Calculated properties

[DFT-r2SCAN] Sr2PdC3 (strontium palladium carbide) (space group P3m1): mean atomic volume = 21.0 Å^3/atom
[DFT-r2SCAN] PdGeO3 (space group Pmma): mean atomic volume = 13.0 Å^3/atom
[r2SCAN+rVV10] KSeO2Cl (space group P21/m): mean atomic volume = 21.3 Å^3/atom
[DFT-r2SCAN] B1 chromium nitride: mean atomic volume = 8.9 Å^3/atom; vs experiment: volume = 8.92 Å³/atom (diffraction)
[DFT-r2SCAN] Bi2Sb2Se3 (space group R-3m): mean atomic volume = 31.2 Å^3/atom
[vdW-DF-cx] Tm2PtO2S2Cl2 (space group P-3m1): mean atomic volume = 18.9 Å^3/atom
[DFT-r2SCAN] As8O4 (space group I-42m): mean atomic volume = 21.7 Å^3/atom
[DFT-r2SCAN] Ti5MoCuGe (space group Pmm2): mean atomic volume = 15.4 Å^3/atom
[DFT-r2SCAN] Li4Si (space group I4/m): mean atomic volume = 15.4 Å^3/atom
[DFT-r2SCAN] LiMnSb (lithium manganese antimonide) (space group P4/nmm): mean atomic volume = 22.6 Å^3/atom
[DFT-r2SCAN] BaZnGe (barium zinc germanide) (space group P63/mmc): mean atomic volume = 27.6 Å^3/atom; vs experiment: volume = 27.68 Å³/atom (diffraction)
[r2SCAN+rVV10] intermetallic ThRhBi (space group F-43m): mean atomic volume = 25.8 Å^3/atom